Calculated properties

Within DFT (PBEsol), TlAsGe2N4 in I-4 is found to have a calculated electronic band gap of 0.00 eV. Within revPBE, LaPd2Ge2 in I4/mmm is found to have a near-Fermi-level density of states (DOS, window half-width ≈ 0.2 eV) of 0.551 states/eV per atom. Hf3Zr2N5 in R-3m (at 4 GPa) was studied in r2SCAN meta-GGA, where its mean atomic volume equals 11.6 A^3/atom. Within r2SCAN meta-GGA, Zn2SSe in P-4m2 (+1.5% biaxial strain in the (001) plane) is found to have a lattice strain perpendicular to the (001) planes of -1.840 %. Within MACE-MPA-0 (machine-learned potential), In2Ga2N3As in Pmm2, orthorhombic (biaxially strained by +0.5% in the (100) plane) is found to have an E_strain of 0.411 meV/atom and an average in-plane stress (tensile positive) of 0.810 GPa. TiNbO4 in P21 was studied in MACE-MPA-0 (machine-learned potential), where its shear modulus (VRH average) equals 67.76 GPa, its VRH Young's modulus equals 182.1 GPa, its ν (Hill average) equals 0.344, its polycrystalline P-wave velocity equals 7.322 km/s, its transverse wave speed c_T in a polycrystalline solid equals 3.575 km/s and its θ_D from elastic constants equals 542.8 K. ZnIn2Te4 in I-4 (at 1.5 GPa) was studied in DFT (PBEsol) (remark: without LO-TO splitting), where its ω_max(Γ) equals 192 cm^-1. When ZnIn2Te4 (I-4) at ambient pressure is measured, the highest zone-centre phonon is 171 cm⁻¹ (far-infrared reflectivity). Within BLYP, AlB2-type VB2 in P6/mmm is found to have a mean atomic volume of 8.1 A^3/atom. As measured, VB2 (P6/mmm) has a volume of 7.93 Å³/atom (295 K, diffraction). PbSrRu2O6 in Fm-3m, cubic (at 6 GPa) was studied in DFT (PBEsol) (remark: doubtful: the k-mesh, or the interpolation on it, may be too coarse), where its total magnetic moment per atom equals 0.32 μ_B/atom. Within Tersoff (force field), ordered Ge0.25Si0.75 in P2/m, monoclinic (biaxially strained by +1.6% in the (001) plane) (remark: without LO-TO splitting) is found to have an ω_max(Γ) of 516 cm^-1. In experiments on Ge0.25Si0.75 (diamond-type random alloy, Fd-3m), the highest zone-centre phonon is 502 cm⁻¹ (film, 300 K, Raman scattering). Ga4P2AsSb in R3m (on the lattice of In4P2AsSb) was studied in GFN1-xTB (tight binding), where its elastic tensor component C44 equals 21.89 GPa, its ν (Hill average) equals 0.196, its polycrystalline P-wave velocity equals 3.756 km/s, its transverse wave speed c_T in a polycrystalline solid equals 2.311 km/s and its θ_D from elastic constants equals 248.1 K. Within MACE-MPA-0 (machine-learned potential), CuZn6O7 in R3m, rhombohedral is found to have a mean atomic volume of 12.4 A^3/atom.